At the RS-DDH level, orthorhombic lanthanum tantalate shows a calculated smallest direct gap of 5.460 eV.
At the DFT-HSE06 level, ordered CdS0.5Se0.5 [R3m, no. 160] shows a calculated smallest direct gap of 1.646 eV.
At the DFT-HSE06 level, K2Ca2SbBi [P4mm] shows a calculated smallest direct gap of 1.851 eV, a shear modulus (Hill average) of 9.73 GPa, a Young's modulus (Hill average) of 24.87 GPa, an elastic constant C11 of 38.56 GPa, an elastic constant C12 of 3.41 GPa and an elastic constant C13 of 13.36 GPa.
According to GW (G0W0@r2SCAN), BaSrAgBi [F-43m, no. 216] ((111) biaxial strain, ε_∥ = +4.5%, ε_⊥ = 0) has a calculated smallest direct gap of 0.647 eV.
At the DFT-HSE06 level, Ac4N2O3 [C2/m, no. 12] shows a calculated smallest direct gap of 2.757 eV and a hole mass (harmonic mean over directions) of 2.313 m_e.
According to DD-PBE0, CdHOBr [P6_3mc, no. 186] has a calculated smallest direct gap of 3.673 eV.
At the PBE0 level, ordered Sc0.75Al0.25N [Pm-3m, no. 221] (under an applied pressure of 10 GPa) shows a calculated smallest direct gap of 2.040 eV.
According to HSE06+D3(BJ), TiS3 [Cmcm] (+0.75% biaxial strain in the (010) plane) has a calculated smallest direct gap of 0.962 eV, an energy relative to the unstrained cell of 0.760 meV/atom and a mean in-plane stress, positive in tension of 1.331 GPa. In experiments on unstrained TiS3 (P21/m), the band gap is 1.3 eV.
At the DFT-HSE06 level, ZrSe2 (zirconium diselenide) [Pnma, no. 62] shows a calculated smallest direct gap of 0.573 eV. Measurements on ZrSe2 (P-3m1) find a smallest direct gap of 1.61 eV.
At the HSE12 level, Pb3CdSSe3 [Imm2, no. 44] (under biaxial strain of +1% in the (001) plane) shows a calculated smallest direct gap of 1.777 eV.
According to optB86b-vdW, ordered K0.5Rb1.5PdH2 [Amm2, no. 38] (uniaxial [010] strain of -0.8%) has a calculated smallest direct gap of 1.155 eV.
At the HSEsol level, CuCNSe [R3m, no. 160] (cell parameters taken from CuCNS) shows a calculated smallest direct gap of 3.205 eV.
At the MVS level, Ag3H2F [I4/mmm] shows a calculated smallest direct gap of 1.459 eV.
According to SCAN, ZnSnP2 (zinc tin phosphide) [P-4m2, no. 115] has a calculated smallest direct gap of 0.863 eV. In the lab, ZnSnP2 (I-42d) shows a band gap of 1.45 eV (298 K).
At the MVS level, GaAl2SbAs2 [Imm2, no. 44] shows a calculated smallest direct gap of 1.746 eV.
According to GW (G0W0@HSE06), Sn2PtS4Se2 [C2/m, no. 12] has a calculated smallest direct gap of 2.228 eV.
At the GW (G0W0@r2SCAN) level, Sr6SnGeNF [F-43m, no. 216] shows a calculated smallest direct gap of 0.439 eV.
At the DD-r2SCANH level, CuGaCl4 [I-4, no. 82] (under biaxial strain of -1% in the (001) plane) shows a calculated smallest direct gap of 5.558 eV.
According to evGW@r2SCAN, YBiO2I2 [P4mm, no. 99] (under biaxial strain of +2% in the (001) plane) has a calculated smallest direct gap of 3.747 eV.
At the DFT-PBEsol level, RbHS [Cmcm] (at 3 GPa, started as Ama2) shows a calculated smallest direct gap of 3.147 eV.
At the N12-SX level, ordered Ga0.25Al0.75N [R3m, no. 160] (under an applied pressure of 12 GPa) shows a calculated smallest direct gap of 5.024 eV. In the lab, Ga0.25Al0.75N (alloy, wurtzite, P63mc) shows a band gap of 5.25 eV (film, 300 K, deep-UV photoluminescence).
According to DFT-PBEsol, ordered Li2SnSe1.5S0.5Te [P1, no. 1] has a calculated smallest direct gap of 1.704 eV.
According to DFT-HSE06, ThNF (thorium nitride fluoride) [R-3m, no. 166] (under biaxial strain of +0.75% in the (0001) plane) has a calculated smallest direct gap of 3.282 eV, an energy relative to the unstrained cell of 1.512 meV/atom and a mean in-plane stress, positive in tension of 2.043 GPa. As measured, unstrained ThNF (R-3m) has a band gap of 3.0 eV (approximate experimental value).
According to DFT-HSE06, CsLiHgS2 [I-4m2, no. 119] (cell parameters taken from CsLiHgSe2) has a calculated smallest direct gap of 2.028 eV.
At the DFT-PBEsol level, KNaTeBr6 [P312, no. 149] (uniaxial [11-20] strain of +1%) shows a calculated smallest direct gap of 2.636 eV.
At the DD-r2SCANH level, tetradymite-type Bi2Te2Se [R-3m, no. 166] shows a calculated smallest direct gap of 0.699 eV. Experimentally, Bi2Te2Se (R-3m) has a band gap of 0.3 eV.
At the rev-vdW-DF2 level, HfSeH2 [R-3m, no. 166] shows a calculated smallest direct gap of 0.900 eV.
At the optB88-vdW level, PbAs2Te4 [R-3m, no. 166] (cell parameters taken from GeAs2Te4) shows a calculated smallest direct gap of 0.347 eV.
At the DFT-r2SCAN level, pyrochlore calcium pyrotantalate (under an applied pressure of 7.5 GPa) shows a calculated smallest direct gap of 2.788 eV.
According to LDA+SOC, InBN2 [P-4m2] has a calculated smallest direct gap of 0.815 eV.
At the evGW0@r2SCAN level, Rb4HgP2 [R-3m, no. 166] shows a calculated smallest direct gap of 1.904 eV.
According to DD-r2SCANH, InVO4 (indium vanadate) [P2/c, no. 13] (cell parameters taken from InTaO4) has a calculated smallest direct gap of 3.128 eV.